Simulation summary

Within DFT (PBE), tetragonal ordered Sn1.5Ge0.5C in I-4m2 is found to have a unit-cell parameter a of 3.841 Å, a length of lattice vector c of 16.46 Å, a crystallographic density D_x of 6.194 g/cm^3, an average distance from each atom to its closest neighbor of 2.315 Å, a minimum first-shell coordination distance d_min of Sn of 2.256 Å and a longest Sn bond length in the first coordination shell of 2.571 Å. monoclinic ordered Sn0.25Si0.5Ge0.25O2 in P2 was studied in DFT (PBEsol), where its unit-cell parameter a equals 4.333 Å, its cell parameter along the b axis equals 5.280 Å, its length of lattice vector c equals 4.781 Å, its crystallographic density D_x equals 5.704 g/cm^3, its average distance from each atom to its closest neighbor equals 1.797 Å and its β (conventional cell) equals 91.57 deg. TaMoS2Se2 in P-6m2 (-2.4% biaxial strain in the (0001) plane) was studied in PBE+D3(BJ), where its unit-cell parameter a equals 3.211 Å, its length of lattice vector c equals 12.41 Å, its crystallographic density D_x equals 7.480 g/cm^3, its average distance from each atom to its closest neighbor equals 2.481 Å, its minimum first-shell coordination distance d_min of Mo equals 2.514 Å and its longest Mo bond length in the first coordination shell equals 2.514 Å. monoclinic CoFe6 in C2/m was studied in DFT (PBE), where its unit-cell parameter a equals 16.34 Å, its cell parameter along the b axis equals 4.020 Å, its length of lattice vector c equals 2.462 Å, its crystallographic density D_x equals 8.133 g/cm^3, its average distance from each atom to its closest neighbor equals 2.455 Å and its β (conventional cell) equals 95.75 deg. Within rVV10, BN in P63/mmc (+3.6% biaxial strain in the (0001) plane) is found to have a unit-cell parameter a of 2.606 Å, a crystallographic density D_x of 2.083 g/cm^3, an average distance from each atom to its closest neighbor of 1.505 Å, a minimum first-shell coordination distance d_min of B of 1.505 Å, a longest B bond length in the first coordination shell of 1.505 Å and a strain component in the direction normal to (0001) of 0.529 %. Experimentally, unstrained BN (hexagonal, P63/mmc) has a = 2.5, c = 6.66 Å (298 K) and a density of 2.25 g/cm³ (theoretical). trigonal ordered CuIn0.5Ga0.5O2 in P-3m1 was studied in DFT (PBE), where its unit-cell parameter a equals 3.190 Å, its length of lattice vector c equals 11.68 Å, its crystallographic density D_x equals 6.064 g/cm^3 and its average distance from each atom to its closest neighbor equals 1.927 Å. Within DFT (r2SCAN), tetragonal Ti2PbSrO6 in P4/mmm (at 12 gigapascals) is found to have a unit-cell parameter a of 3.848 Å, a length of lattice vector c of 7.702 Å, a crystallographic density D_x of 7.084 g/cm^3, an average distance from each atom to its closest neighbor of 2.079 Å, a minimum first-shell coordination distance d_min of O of 1.913 Å and a longest O bond length in the first coordination shell of 1.939 Å. orthorhombic CuAg2Co in Pmm2 (+1.5% biaxial strain parallel to (001)) was studied in DFT (PBEsol), where its unit-cell parameter a equals 2.701 Å, its cell parameter along the b axis equals 4.503 Å, its length of lattice vector c equals 4.653 Å, its crystallographic density D_x equals 9.927 g/cm^3, its average distance from each atom to its closest neighbor equals 2.623 Å and its minimum first-shell coordination distance d_min of Co equals 2.628 Å. orthorhombic NiYSi3 in Cmmm was studied in DFT (PBEsol), where its unit-cell parameter a equals 3.895 Å, its cell parameter along the b axis equals 20.90 Å, its length of lattice vector c equals 3.921 Å, its crystallographic density D_x equals 4.827 g/cm^3 and its average distance from each atom to its closest neighbor equals 2.387 Å. Measurements on it find a = 3.93, b = 21.021, c = 3.96 Å (single crystal, single-crystal X-ray diffraction, on the paper's own axes). Within DFT (PBEsol), rhombohedral ordered PbS0.5Se0.5 in R-3m (+0.5% biaxial strain parallel to (0001)) is found to have a unit-cell parameter a of 4.265 Å, a length of lattice vector c of 20.67 Å, a crystallographic density D_x of 8.036 g/cm^3, an average distance from each atom to its closest neighbor of 2.986 Å, a minimum first-shell coordination distance d_min of S of 2.967 Å and a longest S bond length in the first coordination shell of 2.967 Å. monoclinic VTa2C3 in C2/c was studied in DFT (r2SCAN), where its unit-cell parameter a equals 5.359 Å, its cell parameter along the b axis equals 9.324 Å, its length of lattice vector c equals 5.365 Å, its crystallographic density D_x equals 11.78 g/cm^3, its average distance from each atom to its closest neighbor equals 2.136 Å and its β (conventional cell) equals 109.3 deg. monoclinic NbTaO5 in P2/m (+1.5% biaxial strain parallel to (001)) was studied in DFT (PBEsol), where its unit-cell parameter a equals 6.898 Å, its cell parameter along the b axis equals 3.913 Å, its length of lattice vector c equals 7.632 Å, its crystallographic density D_x equals 6.000 g/cm^3, its average distance from each atom to its closest neighbor equals 1.934 Å and its minimum first-shell coordination distance d_min of O equals 1.881 Å. Within DFT (PBEsol), rhombohedral ordered Hf0.4Zr0.4Ti0.2N in R-3m (+1% biaxial strain parallel to (0001)) is found to have a unit-cell parameter a of 3.191 Å, a length of lattice vector c of 38.34 Å, a crystallographic density D_x of 9.682 g/cm^3, an average distance from each atom to its closest neighbor of 2.228 Å, a minimum first-shell coordination distance d_min of N of 2.192 Å and a longest N bond length in the first coordination shell of 2.301 Å. Within PBE+D3(BJ), orthorhombic PdS2 in Pbca is found to have a unit-cell parameter a of 5.510 Å, a cell parameter along the b axis of 5.576 Å, a length of lattice vector c of 7.120 Å, a crystallographic density D_x of 5.178 g/cm^3, an average distance from each atom to its closest neighbor of 2.164 Å and a minimum first-shell coordination distance d_min of Pd of 2.335 Å. Experiment gives it a = 5.46, b = 5.541, c = 7.531 Å (powder, on the paper's own axes) and a density of 4.75 g/cm³. wurtzite InAs in P6_3mc (+2% biaxial strain parallel to (0001)) was studied in DFT (PBEsol), where its unit-cell parameter a equals 4.382 Å, its length of lattice vector c equals 6.978 Å, its crystallographic density D_x equals 5.431 g/cm^3, its average distance from each atom to its closest neighbor equals 2.650 Å, its minimum first-shell coordination distance d_min of As equals 2.650 Å and its longest As bond length in the first coordination shell equals 2.665 Å. In the lab, unstrained InAs (F-43m) shows a density of 5.66 g/cm³ (given as specific gravity). In the lab, unstrained InAs (wurtzite, P63mc) shows a = 4.274 Å. An isolated sheet of SnHfSe2Te2 was studied in DFT (PBE), where its unit-cell parameter a equals 3.865 Å, its cell parameter along the b axis equals 6.966 Å, its average distance from each atom to its closest neighbor equals 2.770 Å, its geometric thickness (center to center of the outermost atoms) equals 3.713 Å, its minimum first-shell coordination distance d_min of Te equals 2.901 Å and its longest Te bond length in the first coordination shell equals 3.013 Å. orthorhombic MnPO4 in Cmcm (-2% biaxial strain parallel to (001)) was studied in DFT (PBE), where its unit-cell parameter a equals 5.182 Å, its cell parameter along the b axis equals 7.648 Å, its length of lattice vector c equals 6.620 Å, its crystallographic density D_x equals 3.795 g/cm^3, its average distance from each atom to its closest neighbor equals 1.599 Å and its minimum first-shell coordination distance d_min of P equals 1.536 Å. Measurements on unstrained MnPO4 (purpurite, Pnma) find a density of 3.4 g/cm³. ZrNbCN in P4/mmm was studied in DFT (PBEsol), where its unit-cell parameter a equals 3.205 Å, its length of lattice vector c equals 4.477 Å, its crystallographic density D_x equals 7.590 g/cm^3, its average distance from each atom to its closest neighbor equals 2.238 Å, its minimum first-shell coordination distance d_min of Nb equals 2.238 Å and its longest Nb bond length in the first coordination shell equals 2.266 Å. Within PBE+U, orthorhombic NiK2Si2O6 in Fdd2 is found to have a unit-cell parameter a of 7.628 Å, a cell parameter along the b axis of 24.02 Å and a length of lattice vector c of 7.302 Å. Within PBE+U, monoclinic Y3Sb3V2O14 in C2 is found to have a unit-cell parameter a of 12.43 Å, a cell parameter along the b axis of 7.430 Å, a length of lattice vector c of 7.253 Å and a β (conventional cell) of 123.2 deg. rhombohedral V3Hf2N5 in R-3m (+0.8% biaxial strain parallel to (0001)) was studied in DFT (PBEsol), where its unit-cell parameter a equals 3.049 Å, its length of lattice vector c equals 36.13 Å, its crystallographic density D_x equals 9.926 g/cm^3, its average distance from each atom to its closest neighbor equals 2.121 Å, its minimum first-shell coordination distance d_min of N equals 2.079 Å and its longest N bond length in the first coordination shell equals 2.218 Å. Within DFT (r2SCAN), NaBiTi2O6 in C2/m (-1% biaxial strain in the (100) plane) is found to have a unit-cell parameter a of 10.87 Å, a cell parameter along the b axis of 5.370 Å, a length of lattice vector c of 5.568 Å, a crystallographic density D_x of 4.656 g/cm^3, an average distance from each atom to its closest neighbor of 1.935 Å and a minimum first-shell coordination distance d_min of Bi of 2.300 Å. In the lab, unstrained Na0.5Bi0.5TiO3 (alloy, rhombohedral perovskite, R3c) shows a density of 6.01 g/cm³ (ceramic, X-ray density, powder XRD Rietveld). YSc2In3N6 in P3m1 was studied in DFT (PBEsol), where its unit-cell parameter a equals 3.295 Å, its length of lattice vector c equals 15.80 Å, its crystallographic density D_x equals 6.786 g/cm^3, its average distance from each atom to its closest neighbor equals 2.303 Å, its minimum first-shell coordination distance d_min of Sc equals 2.257 Å and its longest Sc bond length in the first coordination shell equals 2.290 Å. rhombohedral Ga2YLaSe6 in R32 (at 15 gigapascals) was studied in DFT (PBE), where its unit-cell parameter a equals 7.147 Å, its length of lattice vector c equals 13.84 Å, its crystallographic density D_x equals 6.841 g/cm^3, its average distance from each atom to its closest neighbor equals 2.548 Å and its mean distance between the selenium site and the 2 closest atoms equals 2.485 Å.